Calculated properties

Task: estimate the r2SCAN+rVV10 result for the hexagonal BaPt (10-12) surface in No. 194.
Answer: vacuum work function 2.51 eV

Q: What does HSE06 give for monoclinic LaLiO2 in No. 14?
A: The theoretical smallest direct band-gap energy E_g,dir is 5.47 eV.

Q: What does r2SCAN give for tetragonal NdRuSi3 in No. 107?
A: The ρ_calc is 6.21 g cm⁻³, the decomposition energy ΔE_d (compound minus competing phases) is 12 meV/atom and the electronic DOS g(E_F) is 0.34 per eV per atom.

Task: estimate the r2SCAN result for Dy5Pd2Al in I4/mcm.
Answer: ρ_calc 8.74 g cm⁻³, decomposition energy ΔE_d (compound minus competing phases) 32 meV/atom and electronic DOS g(E_F) 0.92 per eV per atom

Task: estimate the r2SCAN+rVV10 result for tetragonal As2LaRh2 in No. 129 (remark: the magnetic order is undecided).
Answer: largest local moment 0.33 Bohr magnetons, magnetization 0.00 T, absolute DOS spin polarization at E_F 0.0 % and energy advantage of parallel spin alignment over the best alternative arrangement -1 meV per magnetic atom

Q: What does r2SCAN+rVV10 give for Pd5GeTe2 in I4/mmm?
A: The ρ_calc is 9.40 g cm⁻³, the decomposition energy ΔE_d (compound minus competing phases) is 78 meV/atom, the cohesive energy is 4.28 eV per atom and the electronic DOS g(E_F) is 0.32 per eV per atom.

Task: estimate the DFT code (r2SCAN) result for phosphorus-doped ZnTe with a dopant concentration of 10^19.86 cm⁻³, grown at 1000 °C with anion share 0.5 and a hydrogen partial pressure of 10^0 bar.
Answer: base-10 logarithm of the hole concentration per cm³ 19.86, log₁₀ of the concentration of compensating charges in cm⁻³ 14.1, base-10 logarithm of the equilibrium solubility in cm⁻³ 20.16 and supersaturation in energy terms -0.171 eV

Task: estimate the r2SCAN+rVV10 result for the orthorhombic CoGa4Th (010) surface in No. 63 (another cut, no spin).
Answer: γ_surf 1.56 J m-2

Task: estimate the VASP (PBEsol with hybrid band edges) result for MoSe2, doped with 10^20.7 cm⁻³ Ta, grown at 1100 °C with anion share 0.55.
Answer: base-10 logarithm of the hole concentration per cm³ 20.70, acceptor transition level relative to the VBM 0.163 eV and supersaturation in energy terms -0.0474 eV

Task: estimate the HSE06 result for orthorhombic AlO4V in No. 63.
Answer: theoretical bandgap 4.76 eV

Q: What does VASP (PBE-D3) give for N2 adsorbed at the Cd site of MgO(001) under −1% strain?
A: The binding energy is 0.0627 eV.

Task: estimate the VASP (r2SCAN) result for InP at strain ε = +0.6% (Zn content 5×10¹³ cm⁻³) (remark: the next with an even envelope).
Answer: next-level splitting 27.8 meV

Task: estimate the r2SCAN+rVV10 result for the orthorhombic BaBe2O3 (001) surface in No. 70.
Answer: ionisation energy 5.04 eV

Task: estimate the r2SCAN result for the rhombohedral Al3Ni4Si5 (0001) surface in No. 160.
Answer: dissociative adsorption barrier of gas-phase H2 (r2SCAN) 0.14 eV, H2 dissociation TS energy (r2SCAN) 0.14 eV and r2SCAN dissociative adsorption energy of H2 (adjacent fragments) -0.82 eV

Task: estimate the r2SCAN+rVV10 result for tetragonal Ag3Br4Cs3I2 in No. 119.
Answer: theoretical bandgap 2.21 eV

Task: estimate the r2SCAN result for orthorhombic B4Cr3W in No. 44.
Answer: formation energy per atom -0.40 eV per atom

Task: estimate the r2SCAN result for rhombohedral Ga2Hf5N6 in No. 166.
Answer: formation energy per atom -1.50 eV per atom

Q: What does r2SCAN give for tetragonal CuEuFS in No. 129?
A: The average volume per atom is 16.3 Å³ per atom.
As measured, it has a volume of 16.85 Å³/atom (diffraction).

Task: estimate the r2SCAN+rVV10 result for KBiO2 in C2/c.
Answer: ρ_calc 6.31 g cm⁻³, decomposition energy ΔE_d (compound minus competing phases) -46 meV/atom and cohesive energy 3.84 eV per atom

Q: What does PBEsol give for Mg2Ni2Al in I4/mmm?
A: The ρ_calc is 4.41 g cm⁻³ and the electronic DOS g(E_F) is 0.48 per eV per atom.

Task: estimate the VASP (PBEsol with hybrid band edges) result for Si with 25% Ge, doped with 10^16.7 cm⁻³ Al and 10^17 cm⁻³ C, grown at 600 °C with 10^−1 bar of hydrogen, annealed at 300 °C.
Answer: base-10 logarithm of the hole concentration per cm³ 16.69 and supersaturation in energy terms 1.11 eV

Q: What does r2SCAN give for the (121) surface of LaScO3 in Imma?
A: The ionisation energy is 6.02 eV.

Q: What does r2SCAN give for monoclinic ClO4Sb3 in No. 13?
A: The ρ_calc is 5.26 g cm⁻³, the decomposition energy ΔE_d (compound minus competing phases) is 1 meV/atom and the cohesive energy is 3.91 eV per atom.

Q: What does r2SCAN+U give for monoclinic Ba2CrFeO8 in No. 11?
A: The net spin moment is 0.00 μ_B/atom.

Q: What does r2SCAN give for the orthorhombic BiHf2Th (131) surface in No. 63?
A: The γ_surf is 1.36 J m-2.

Task: estimate the PBEsol result for monoclinic Ag11Bi in No. 12.
Answer: net spin moment 0.00 μ_B/atom

Q: What does r2SCAN+rVV10 give for hexagonal Ca2CuP3Zn2 in No. 194?
A: The average volume per atom is 18.5 Å³ per atom.
Experimentally, it has a volume of 19.04 Å³/atom (diffraction).

Task: estimate the r2SCAN+rVV10 result for the (0001) surface of CsRbPtGe in R3m.
Answer: γ_surf 0.16 J m-2

Q: What does HSE06 with PBE spin-orbit shift and PBE potential alignment give for a cation-initiated AlP-on-SiGe3 heterostructure containing As–Zn atom pairs, with the substrate under −0.5% strain (remark: positive if it keeps its carrier in the second material)?
A: The VBM offset is 1.02 eV and the conduction band offset (CBO) is 0.184 eV.

Q: What does GW (G₀W₀@r2SCAN) give for monoclinic Br6ClZr2 in No. 12 (start: r²SCAN)?
A: The theoretical bandgap is 1.68 eV.

Task: estimate the r2SCAN result for the hexagonal N2OsTc4Ti (0001) surface in No. 187.
Answer: γ_surf 2.88 J m-2

Task: estimate the r2SCAN+rVV10 result for cubic PoSr in No. 225.
Answer: ρ_calc 6.23 g cm⁻³, decomposition energy ΔE_d (compound minus competing phases) -368 meV/atom and cohesive energy 3.96 eV per atom
Experimentally, it has a density of 6.3 g/cm³ (halite type).